{"compound": "Mn5Co", "space_group": "Cmmm", "system": "(100) surface, 5.2 Å film", "method": "SevenNet-l3i5 (machine-learned potential)", "surface energy [J/m2]": 2.50}
{"compound": "monoclinic InAl3N2P2", "space_group": "Pm", "system": "Sn_In, 1 in 4", "method": "r2SCAN+rVV10", "remark": "doubtful: it includes the strain energy of another functional's geometry", "substitution energy [eV]": 1.24}
{"compound": "cubic In", "space_group": "P4132", "experimental value": "In (I4/mmm): band gap = 0 eV (a metal, no gap)", "method": "GAM", "calculated energy gap [eV]": 0.00}
{"compound": "tetragonal CaTiIr2Ge", "space_group": "I-4m2", "method": "LDA", "average DOS within approximately ±0.2 eV of the Fermi level [states/eV per atom]": 0.704}
{"compound": "monoclinic Sc4AsTe2Se2", "space_group": "C2/m", "method": "HISS", "calculated energy gap [eV]": 0.00}
{"compound": "tetragonal TiRh4Zn2Al", "space_group": "P4/mmm", "system": "vanadium substituting for titanium, 1 in 4", "method": "optB88-vdW", "average DOS within approximately ±0.4 eV of the Fermi level [states/eV per atom]": 0.274}
{"compound": "tetragonal Li2BF5", "space_group": "I41/amd", "system": "neutral V_B, 32-atom cell", "method": "r2SCAN-L", "remark": "doubtful: the cell, or its vacuum, may be too small for this result", "calculated maximum gap around the Fermi energy [eV]": 6.904, "calculated E_gap (HOMO-LUMO) [eV]": 0.000}
{"compound": "orthorhombic MgSc3Pt2", "space_group": "Pmc21", "system": "neutral Pt_Mg, 24-atom cell, from the pure elements", "method": "PBEsol", "formation energy [eV]": -0.42}
{"compound": "trigonal Y3As2Bi", "space_group": "P-3m1", "system": "neutral V_Bi, 24-atom cell", "method": "r2SCAN+SOC", "average DOS within approximately ±0.4 eV of the Fermi level [states/eV per atom]": 0.299}
{"compound": "monoclinic Cs4Co2Se3SF2", "space_group": "Cm", "method": "GW (G0W0 from PBEsol)", "calculated energy gap [eV]": 1.22}
{"compound": "Pd2NiGe4", "space_group": "R-3m", "system": "(11-20) surface, 7.7 Å film", "method": "HSE12s", "calculated energy gap [eV]": 0.00}
{"compound": "monoclinic Sc4SbTeS2", "space_group": "P2/m", "method": "PET-MAD-S 1.6 (machine-learned potential)", "cell volume per atom [A^3/atom]": 21.2}
{"compound": "Cd2ZnSe3", "space_group": "P31m", "system": "Te substituting for Se (next to 3 Cd and 1 Zn), 1 in 18", "method": "r2SCAN+D3(BJ)-ATM", "substitution energy [eV]": 0.69}
{"compound": "triclinic GaSe2", "space_group": "P-1", "system": "atomically thin sheet, 4 layers", "method": "PET-MAD-S 1.6+D3(BJ) (machine-learned potential)", "energy of cleavage [J/m2]": 0.30}
{"compound": "monoclinic CoPd7", "space_group": "C2/m", "system": "Fe_Co, 1 in 4", "method": "HSE06", "average DOS within approximately ±0.4 eV of the Fermi level [states/eV per atom]": 0.504, "spin polarisation in the vicinity of the Fermi level [%]": -54.04, "net spin magnetization integrated over the cell [μB]": 20.82, "largest on-site spin moment [μB]": 3.839}
{"compound": "rhombohedral LiLa2FeO6", "space_group": "R-3", "system": "Ca_La, 1 in 8", "method": "HSE06", "remark": "not the ground state", "calculated maximum gap around the Fermi energy [eV]": 2.257, "calculated E_gap (HOMO-LUMO) [eV]": 0.000, "net spin magnetization integrated over the cell [μB]": 13, "largest on-site spin moment [μB]": 2.742}